Computed values

* LiSnAs in R-3m: PET-OMAD-S (machine-learned potential) C44 33.43 GPa, polycrystalline Poisson's ratio ν (Hill average) 0.245, aggregate compressional wave velocity VP 3.766 km s⁻¹, vt (polycrystal) 2.190 km s⁻¹, θD^el 258.8 K
* GaYO₃ in R3̄c, on the lattice of LaGaO3: WC calculated direct band gap 3.084 eV
* Nb4AsP3 in C2, -1.5% biaxial strain in the (001) plane: GGA-PBEsol density of states within about 0.2 eV of the Fermi energy 0.106 states/eV per atom, strain energy per atom 10.48 meV atom⁻¹, average in-plane normal stress (+ tensile, − compressive) -7.282 GPa
* AlCu₂Ba in C2/m: rMS-RPBEl average volume per atom 23.3 Å³ per atom
* SnInSe₃ in P3̄1m: LDA formation energy -0.35 eV atom⁻¹
* ZnO in I4/m: r²SCAN+D3(BJ) average volume per atom 13.9 Å³ per atom [measured: ZnO (P63mc): volume = 11.90 Å³/atom (293 K, diffraction)]
* Pb₂Ge₃SeTe₄ in Imm2: GGA-PBEsol (remark: without LO-TO splitting) highest Γ-point phonon frequency 158 cm⁻¹
* ordered Ge₀.₅Si₀.₅C in P6̄m2, at 3 GPa: r²SCAN+D3(BJ) average volume per atom 13.8 Å³ per atom
* SnSi₅ in Imm2, -4.5% uniaxial strain along [001]: r²SCAN strain energy per atom 15.72 meV atom⁻¹, uniaxial stress (tension positive) -4.832 GPa
* SnMnTl₂S₄ in I4̄2m: r²SCAN density ρ 5.790 g cm⁻³, average nearest-neighbor distance 2.638 Å, lattice constant a 7.892 Å, c-axis lattice parameter 6.545 Å, ⟨d⟩ from the S site to its 2 NNs 2.443 Å
* GaNiTi₂ in P4/mmm, on the lattice of Sc2NiGa: GGA-PBEsol (remark: doubtful: two programs disagree under PBEsol) Drude plasma frequency for light polarized along c 2.768 eV
* InPS4 in I-4, +0.5% uniaxial strain along [001]: GLLB-SC calculated direct band gap 4.205 eV [measured: unstrained InPS4 (I-4): band gap = 3.44 eV]
* Ga₂In₂PAs₃ in R3m, at 2 GPa: HSE06 calculated direct band gap 0.726 eV
* AlZnBSe₄ in I4̄, on the lattice of ZnAlBS4: r²SCAN static dielectric constant ε0 8.4
* Ruddlesden-Popper strontium orthotitanate, +1.2% shear strain between [110] and [001]: PET-OMat-S (machine-learned potential) strain energy per atom 0.466 meV atom⁻¹, shear stress 0.873 GPa
* CsF₂ in I4/mmm, +1.8% shear strain between [110] and [001]: GGA-PBEsol calculated Eg 0.00 eV
* ZnNi₄As₃ in P6̄m2: r²SCAN density of states within about 0.2 eV of the Fermi energy 0.586 states/eV per atom
* Ag3WO3F3 in R3: r²SCAN calculated Eg 1.95 eV
* CaYPtGa in Amm2: GGA-PBEsol formation energy -0.80 eV atom⁻¹
* CaLiCl₃ in R3c: MS0 average volume per atom 23.7 Å³ per atom
* BiCa₂K₂As in P4mm: r²SCAN density ρ 3.308 g cm⁻³, average nearest-neighbor distance 3.178 Å, mean separation ⟨d⟩ between arsenic and its 5 closest neighbors 3.083 Å, mean separation ⟨d⟩ between bismuth and its 5 closest neighbors 3.237 Å
* Ti2AlN in R3m: GGA-PBEsol density of states within about 0.2 eV of the Fermi energy 0.466 states/eV per atom, mean Fermi velocity ⟨vF⟩ 3.480 10⁵ m/s, directionally averaged bare plasma frequency 3.715 eV, ωp (basal plane) 4.089 eV, Drude plasma frequency for light polarized along c 2.823 eV, orientation-averaged ρλ product 14.33 10⁻¹⁶ Ω m²
* PbHfO₃ (lead hafnate) in R3m, -2.25% biaxial strain in the (0001) plane: HSE06 calculated direct band gap 4.125 eV, strain energy per atom 14.64 meV atom⁻¹, average in-plane normal stress (+ tensile, − compressive) -7.195 GPa [measured: unstrained PbHfO3 (perovskite, Pbam): band gap = 3.4 eV (optical measurement)]
* Sc₂CF₂ in R3̄m: PET-MAD-S 1.6+D3(BJ) (machine-learned potential) average volume per atom 12.9 Å³ per atom